First-principles data

Within PBE, CrGa2 (P6/mmm) is found to have a cell volume per atom of 15.4 Å3/atom.
Within r2SCAN, Sr₂FeH₅ (I4/mmm) is found to have a cell volume per atom of 12.6 Å3/atom.
Within r2SCAN, GdGa₂ (P6/mmm) is found to have a cell volume per atom of 21.3 Å3/atom. Experimentally, it has a volume of 21.30 Å³/atom (diffraction).
MoIrAl (F4̄3m) was studied in r²SCAN+D4, where its cell volume per atom equals 17.0 Å3/atom.
CrV(BO3)2 (R-3) was studied in r²SCAN+U, where its cell volume per atom equals 8.8 Å3/atom.
Within r2SCAN, RbFeO2 (I-42d) is found to have a cell volume per atom of 16.8 Å3/atom. When RbFeO2 (Pbca) is measured, the volume is 16.86 Å³/atom (298 K, diffraction).
Within r2SCAN, LuFeO₃ (R3c) is found to have a cell volume per atom of 11.5 Å3/atom. Experiment gives LuFeO3 (Pnma) a volume of 10.94 Å³/atom (diffraction).
MnSiO₃ (Cc) was studied in r2SCAN, where its cell volume per atom equals 13.9 Å3/atom. In the lab, MnSiO3 (P-1) shows a volume of 11.60 Å³/atom (diffraction).
Within r²SCAN+rVV10, Na₂BaGeTe₄ (I4̄2m) is found to have a cell volume per atom of 32.2 Å3/atom.
CoRuF₆ (R3̄) was studied in PBE, where its cell volume per atom equals 13.6 Å3/atom.
NaSbF6 (R-3) was studied in HSE06, where its cell volume per atom equals 17.7 Å3/atom. Measurements on NaSbF6 (Fm-3m) find a volume of 17.13 Å³/atom (diffraction).
Within r2SCAN, Cs₄Ge₉ (I4mm) is found to have a cell volume per atom of 37.0 Å3/atom.